Computed values

cadmium monoxide (Fm-3m, no. 225)
functional: HISS
volume per atom: 12.8 Å³/atom
lab value: volume 12.94 Å³/atom (diffraction)

GaTi3C (Cmcm, no. 63), -2.4% strain applied along the [001] axis
functional: MACE-MPA-0 (machine-learned potential)
E_strain: 4.505 meV/atom
longitudinal stress in uniaxial tension (+) or compression (−): -4.150 GPa

Zr2Zn3Al (Pmm2)
functional: r2SCAN
remark: without LO-TO splitting
maximum zone-center phonon frequency (no LO-TO splitting): 352 cm-1

ordered HfSb0.25As0.75Bi (I4mm, no. 107)
functional: PET-OMat-S (machine-learned potential)
remark: doubtful: the cell and its end members may not have kept one structure
enthalpy of mixing ΔH_mix from the P4/nmm end members HfAsBi and HfSbBi: 19.28 meV/atom

ZnLaSi (Pmmm, no. 47)
functional: HSE06
calculated band-gap energy: 0.00 eV

Al2GaAuLa (Imm2, no. 44)
functional: MACE-MPA-0 (machine-learned potential)
enthalpy of formation: -0.66 eV per atom

Li2TeIBr5 (Cm, no. 8)
functional: HSE06+D3
length of lattice vector a: 6.887 Å
unit-cell edge length b: 11.83 Å
unit-cell parameter c: 6.617 Å
calculated density: 4.119 g/cm3
mean nearest-neighbour distance: 2.673 Å
β angle of the conventional unit cell: 92.73 degrees

Ge9C (R3m, no. 160)
functional: r2SCAN
wavenumber of the lowest-lying optical phonon at the Brillouin zone centre (negative if imaginary): 51.16 cm-1

ordered Ba1.5Sr0.5N2Br (P1, no. 1)
functional: LDA
N(E) within ~0.2 eV of E_F: 0.454 states/eV per atom

ordered Ta0.5Nb0.5As0.5P0.5 (Pmm2, no. 25), (001)-plane biaxial strain: -2%
functional: HSE06
N(E) within ~0.2 eV of E_F: 0.100 states/eV per atom
E_strain: 16.39 meV/atom
avg. in-plane stress (+ = tension): -7.926 GPa

AlZrIn6 (P4/mmm)
functional: LDA
volume per atom: 21.7 Å³/atom

SnCu2Te3 (Imm2, no. 44), (001)-plane biaxial strain: -0.8%
functional: PET-MAD-S 1.6 (machine-learned potential)
wavenumber of the lowest-lying optical phonon at the Brillouin zone centre (negative if imaginary): 47.00 cm-1

Pt4Ru (R-3m, no. 166)
functional: rMS-RPBEl
volume per atom: 14.7 Å³/atom

Hg2GeTe4 (I-4)
functional: PBEsol
volume per atom: 31.8 Å³/atom

Ag2AsPN4 (I-4, no. 82)
functional: r2SCAN+D3(BJ)-ATM
remark: doubtful
directionally averaged hole effective mass (harmonic mean): 1.500 m_e

Zn3RhZr3Ge2 (P-62m, no. 189)
functional: PET-MAD-S 1.6 (machine-learned potential)
remark: without LO-TO splitting
maximum zone-center phonon frequency (no LO-TO splitting): 254 cm-1

Cu2PtAl3 (Cmmm)
functional: PBEsol
volume per atom: 13.5 Å³/atom

WTiSSe3 (P3m1, no. 156)
functional: rev-vdW-DF2
volume per atom: 20.7 Å³/atom

In3Ga3SSe5 (Cm)
functional: r2SCAN+D3(BJ)
remark: without LO-TO splitting
maximum zone-center phonon frequency (no LO-TO splitting): 319 cm-1

RbLaIn2Cl6 (R3)
functional: r2SCAN
volume per atom: 36.0 Å³/atom

PdOsLa2 (Amm2, no. 38)
functional: OFR2
N(E) within ~0.2 eV of E_F: 0.411 states/eV per atom
average electron speed at the Fermi level: 3.712 10⁵ m/s

AlMg4 (Immm, no. 71)
functional: LDA
enthalpy of formation: 0.01 eV per atom

Zr2CO (P4/mmm, no. 123)
functional: PBEsol
volume per atom: 12.2 Å³/atom

Al5CoTi (P4/mmm, no. 123)
functional: PBEsol
remark: without LO-TO splitting
maximum zone-center phonon frequency (no LO-TO splitting): 383 cm-1

AgKF2 (P6_3/mmc, no. 194), (11-20)-plane biaxial strain: +1.5%
functional: r2SCAN+D3(BJ)
volume per atom: 16.2 Å³/atom

ordered Ge0.5Si2.5C (Amm2, no. 38)
functional: r2SCAN
remark: without LO-TO splitting
maximum zone-center phonon frequency (no LO-TO splitting): 634 cm-1

ordered Ga0.25Al0.75Sb0.75As0.25 (R3m, no. 160)
functional: MACE-MPA-0 (machine-learned potential)
volume per atom: 28.1 Å³/atom

Sn2AuCu2Ag (I4mm, no. 107), [110], [001] shear strain component = +3.6%
functional: r2SCAN
remark: without LO-TO splitting
maximum zone-center phonon frequency (no LO-TO splitting): 175 cm-1

ZrHf2S4Se2 (P3m1, no. 156)
functional: LDA
enthalpy of formation: -1.58 eV per atom

Sc3PtZn2 (P-3m1)
functional: PET-OMat-S (machine-learned potential)
enthalpy of formation: -0.70 eV per atom

SrO4Br2 (Ccce, no. 68)
functional: HSE06+BSE
exciton binding energy (lowest direct state): 2.147 eV

BiSn6Au3Sb2 (C2/m, no. 12), +0.75% strain applied along the [001] axis
functional: r2SCAN
length of lattice vector a: 7.323 Å
unit-cell edge length b: 12.72 Å
unit-cell parameter c: 7.172 Å
calculated density: 9.299 g/cm3
mean nearest-neighbour distance: 2.886 Å
shortest Sn–neighbor distance in the first coordination shell: 2.810 Å